[r2SCAN] Sb4Se3Te3, Cl substituting for Se (6-fold site) in a sheet, 1 in 6 (remark: doubtful): E_vac − E_F = 4.3 eV
[LDA] NiPt, (100) thin film, about 9 Å thick ({111} on the underlying cubic axes), with Ru for the outermost Pt (remark: doubtful): E_vac − E_F = 5.5 eV
[LDA] (110)-oriented PdNi3 surface (space group Pmmm), 8.3 Å film: E_vac − E_F = 5.4 eV
[PBE] (10-10)-oriented V3CN2 surface (space group P-3m1), 10.1 Å film: E_vac − E_F = 4.2 eV
[optB88-vdW] (0001)-oriented α-Zr surface, 12.8 Å film: E_vac − E_F = 3.8 eV [experiment: Zr (P63/mmc): work function = 4.05 eV (thermionic)]
[PBE+D3(BJ)] SnZnTe2 (space group R3m), two-dimensional structure, 3 layers (remark: doubtful): E_vac − E_F = 5.6 eV
[LDA] (110)-oriented CsCl-type YCu surface, 7.3 Å film: E_vac − E_F = 3.5 eV
[PBEsol] (110)-oriented inverse Heusler Mn2CoAl surface, 6.0 Å film (remark: doubtful): E_vac − E_F = 4.8 eV
[PBE] (111)-oriented Ni3In surface (space group Pm-3m), 8.6 Å film: E_vac − E_F = 4.6 eV
[r2SCAN] (11-20)-oriented ZrTi2 surface (space group P-6m2), 4.7 Å film: E_vac − E_F = 3.4 eV
[PBEsol] (100)-oriented LuOs2Si2 surface (space group I4/mmm), 4.1 Å film: E_vac − E_F = 4.7 eV
[PBE] (11-20)-oriented AuCuSnBi surface (space group P3m1), 8.9 Å film: E_vac − E_F = 4.4 eV
[PBE] (001)-oriented γ-LiFeO2 surface, 8.4 Å film (remark: not the ground state): E_vac − E_F = 4.4 eV
[PW91] froodite (Bi2Pd), (010) surface, 4.3 Å film: E_vac − E_F = 3.9 eV
[LDA] 1T'-MoTe2, two-dimensional structure, 1 layer: E_vac − E_F = 4.7 eV [experiment: MoTe2 (1T' (monoclinic), P21/m): work function = 4.5 eV (film, UPS)]
[PBE] Co, (0001) film, about 8 Å thick, with Ir for the outermost Co: E_vac − E_F = 5.4 eV
[PBE+D3(BJ)] TiSbSe2Te2 (space group Pm), two-dimensional structure, 1 layer (remark: doubtful): E_vac − E_F = 5.2 eV
[PBE] (11-20)-oriented TaInS2 surface (space group P-6m2), 5.0 Å film: E_vac − E_F = 4.0 eV
[PBE] (100)-oriented Fe3Co2Pt surface (space group P2/m), 6.3 Å film: E_vac − E_F = 4.9 eV
[PBE] (110)-oriented B2 NiAl surface (space group Pm-3m), 8.1 Å film: E_vac − E_F = 4.7 eV [experiment: work function = 4.81 eV (CsCl structure (B2), (110) face, photoemission low-energy cutoff)]
[LDA] (010)-oriented W5Mo surface (space group Cmmm), 4.5 Å film: E_vac − E_F = 4.6 eV
[PBEsol] CdO, (001) thin film, about 7 Å thick (remark: doubtful): E_vac − E_F = 5.0 eV
[PBE] (100)-oriented CrFe4 surface (space group C2/m), 5.7 Å film (remark: doubtful): E_vac − E_F = 3.7 eV
[PBE] (110)-oriented CoPdGeSi surface (space group P4mm), 4.6 Å film: E_vac − E_F = 4.8 eV